Calculated properties

[r2SCAN+rVV10] Ba6AgIn3 (Amm2) (remark: the magnetic order is undecided): maximum magnetic moment on an individual atom = 0.11 μ_B, volume magnetization μ0M = 0.01 T, magnitude of the spin polarization at the Fermi level = 15 %
[r2SCAN+U] Ge2MoO6 (C2/c): maximum magnetic moment on an individual atom = 1.07 μ_B, volume magnetization μ0M = 0.20 T, energy change from FM to the most stable non-FM ordering = 1 meV per magnetic atom
[r²SCAN] NiAu (P4/nmm) (remark: the magnetic order is undecided): maximum magnetic moment on an individual atom = 0.78 μ_B, volume magnetization μ0M = 0.00 T, magnitude of the spin polarization at the Fermi level = 0.00 %, energy change from FM to the most stable non-FM ordering = -2 meV per magnetic atom
[r²SCAN] TiTaSi (I4/mmm): maximum magnetic moment on an individual atom = 0.33 μ_B, volume magnetization μ0M = 0.00 T, magnitude of the spin polarization at the Fermi level = 0.00 %, energy change from FM to the most stable non-FM ordering = -8 meV per magnetic atom
[r²SCAN] Nb3MnFe8 (R3m): maximum magnetic moment on an individual atom = 3.68 μ_B, volume magnetization μ0M = 1.46 T, magnitude of the spin polarization at the Fermi level = 30 %, energy change from FM to the most stable non-FM ordering = 18 meV per magnetic atom
[r²SCAN] FeNiAs4 (P21/c): maximum magnetic moment on an individual atom = 1.07 μ_B, volume magnetization μ0M = 0.00 T, magnitude of the spin polarization at the Fermi level = 0.00 %, energy change from FM to the most stable non-FM ordering = -48 meV per magnetic atom
[r2SCAN+U] NaSr7Cu8O16 (I4/mmm): maximum magnetic moment on an individual atom = 0.49 μ_B, volume magnetization μ0M = 0.00 T, magnitude of the spin polarization at the Fermi level = 0.00 %, energy change from FM to the most stable non-FM ordering = -86 meV per magnetic atom
[r²SCAN] NpRh2Cu (P4/mmm): maximum magnetic moment on an individual atom = 2.73 μ_B, volume magnetization μ0M = 0.00 T, magnitude of the spin polarization at the Fermi level = 0.00 %, energy change from FM to the most stable non-FM ordering = -39 meV per magnetic atom
[r²SCAN] Hf2TaMn3 (P-3m1): maximum magnetic moment on an individual atom = 0.89 μ_B, volume magnetization μ0M = 0.18 T, magnitude of the spin polarization at the Fermi level = 74 %, energy change from FM to the most stable non-FM ordering = 10 meV per magnetic atom
[r²SCAN] Y3AgN (Cmcm) (remark: the magnetic order is undecided): maximum magnetic moment on an individual atom = 0.16 μ_B, volume magnetization μ0M = 0.14 T, magnitude of the spin polarization at the Fermi level = 15 %
[optB86b-vdW] Gd2C (R-3m): maximum magnetic moment on an individual atom = 6.99 μ_B, volume magnetization μ0M = 2.56 T, magnitude of the spin polarization at the Fermi level = 5 %, energy change from FM to the most stable non-FM ordering = 27 meV per magnetic atom; vs measured: saturation moment per atom = 5.2 μB (anti-CdCl2-type layered rhombohedral, single crystal, 2 K, vibrating sample magnetometry)
[r2SCAN+U] ZnCrP2O7 (P-1) (remark: the magnetic order is undecided): maximum magnetic moment on an individual atom = 3.10 μ_B, volume magnetization μ0M = 0.38 T, energy change from FM to the most stable non-FM ordering = -1 meV per magnetic atom
[r2SCAN+U] Sr16CdCo7Te8O48 (P-1) (remark: the magnetic order is undecided): maximum magnetic moment on an individual atom = 2.62 μ_B, volume magnetization μ0M = 0.03 T, energy change from FM to the most stable non-FM ordering = -12 meV per magnetic atom
[r²SCAN] ZnMn2WO6 (R3): maximum magnetic moment on an individual atom = 4.07 μ_B, volume magnetization μ0M = 0.00 T, energy change from FM to the most stable non-FM ordering = -42 meV per magnetic atom
[r2SCAN+U] calcite-type VBO3: maximum magnetic moment on an individual atom = 1.61 μ_B, volume magnetization μ0M = 0.52 T, energy change from FM to the most stable non-FM ordering = 7 meV per magnetic atom; vs measured: saturation moment per atom = 0.362 μB (single crystal, static magnetisation)
[r²SCAN] CoRhAs (Pnma): maximum magnetic moment on an individual atom = 0.85 μ_B, volume magnetization μ0M = 0.25 T, magnitude of the spin polarization at the Fermi level = 48 %, energy change from FM to the most stable non-FM ordering = 7 meV per magnetic atom
[r2SCANh] Ca2TiWO6 (P21/c): maximum magnetic moment on an individual atom = 0.69 μ_B, volume magnetization μ0M = 0.00 T
[r2SCAN+rVV10] RhSb7Te16F48 (P1): maximum magnetic moment on an individual atom = 0.48 μ_B, volume magnetization μ0M = 0.00 T, energy change from FM to the most stable non-FM ordering = -15 meV per magnetic atom
[PBEsol] La7Ti8RuSb8O48 (C2) (remark: the magnetic order is undecided): maximum magnetic moment on an individual atom = 0.63 μ_B, volume magnetization μ0M = 0.01 T, energy change from FM to the most stable non-FM ordering = 0.0 meV per magnetic atom
[r2SCAN+U+rVV10] Ti2V4O9 (C2/c) (remark: the magnetic order is undecided): maximum magnetic moment on an individual atom = 1.93 μ_B, volume magnetization μ0M = 0.00 T
[r2SCAN+U] Cu32Cd15CoO64 (P1) (remark: the magnetic order is undecided): maximum magnetic moment on an individual atom = 2.68 μ_B, volume magnetization μ0M = 0.03 T
[r²SCAN] MnPt5As (P4/mmm): maximum magnetic moment on an individual atom = 4.20 μ_B, volume magnetization μ0M = 0.50 T, magnitude of the spin polarization at the Fermi level = 21 %, energy change from FM to the most stable non-FM ordering = 20 meV per magnetic atom; vs measured: saturation moment per atom = 0.5059 μB (tetragonal MgPt5As-type, powder, 1.8 K, field-dependent magnetisation)
[r²SCAN] Co2NiSi2 (Pmma) (remark: the magnetic order is undecided): maximum magnetic moment on an individual atom = 0.38 μ_B, volume magnetization μ0M = 0.10 T, magnitude of the spin polarization at the Fermi level = 18 %, energy change from FM to the most stable non-FM ordering = 6 meV per magnetic atom
[r2SCAN+U] CuFeO3 (R-3): maximum magnetic moment on an individual atom = 3.82 μ_B, volume magnetization μ0M = 0.72 T, energy change from FM to the most stable non-FM ordering = -259 meV per magnetic atom
[r2SCAN+rVV10] oP10-FeB4 (remark: the magnetic order is undecided): maximum magnetic moment on an individual atom = 0.13 μ_B, volume magnetization μ0M = 0.06 T, magnitude of the spin polarization at the Fermi level = 57 %, energy change from FM to the most stable non-FM ordering = 2 meV per magnetic atom
[r2SCAN+rVV10] Gd2Zr2O7 (Fd-3m): maximum magnetic moment on an individual atom = 6.86 μ_B, volume magnetization μ0M = 0.00 T, energy change from FM to the most stable non-FM ordering = -2 meV per magnetic atom
[r²SCAN] Mn15Ni16Bi (Fm-3m): maximum magnetic moment on an individual atom = 3.82 μ_B, volume magnetization μ0M = 2.06 T, magnitude of the spin polarization at the Fermi level = 57 %, energy change from FM to the most stable non-FM ordering = 20 meV per magnetic atom
[r2SCAN+U] Lu16Cu15NbO48 (P-1) (remark: the magnetic order is undecided): maximum magnetic moment on an individual atom = 0.62 μ_B, volume magnetization μ0M = 0.03 T, energy change from FM to the most stable non-FM ordering = 0.0 meV per magnetic atom
[r²SCAN] Sn8IrW7O32 (P1) (remark: the magnetic order is undecided): maximum magnetic moment on an individual atom = 0.30 μ_B, volume magnetization μ0M = 0.02 T, energy change from FM to the most stable non-FM ordering = -1 meV per magnetic atom
[r²SCAN] AgGa7Si8O28 (P1): maximum magnetic moment on an individual atom = 0.72 μ_B, volume magnetization μ0M = 0.05 T
[r²SCAN] Mg2Co5B4 (Pbam): maximum magnetic moment on an individual atom = 1.11 μ_B, volume magnetization μ0M = 0.40 T, magnitude of the spin polarization at the Fermi level = 46 %, energy change from FM to the most stable non-FM ordering = 18 meV per magnetic atom
[r2SCAN+rVV10] Ba4Cu (Cmce): maximum magnetic moment on an individual atom = 0.07 μ_B, volume magnetization μ0M = 0.02 T, magnitude of the spin polarization at the Fermi level = 23 %